Computed values

Compound & Space group & Case & Method & V/N [Å3/atom] & expt. \\
\hline
HfAg$_{3}$NaS$_{4}$ & P$\bar{4}$3m, cubic & - & GGA-PBEsol & 24 & - \\
Ag$_{2}$PtMn & P4/mmm, tetragonal & 2.5 GPa & HSE & 16 & - \\
Y4AsP2Sb & Cmmm & - & r²SCAN & 25 & - \\
C$_{4}$H$_{12}$CuN$_{2}$O$_{4}$ & P2$_{1}$/c, monoclinic & 0.5 GPa & rVV10 & 8 & C4H12CuN2O4 (P21/c) at ambient pressure: volume = 8.71 Å³/atom (295 K, diffraction) \\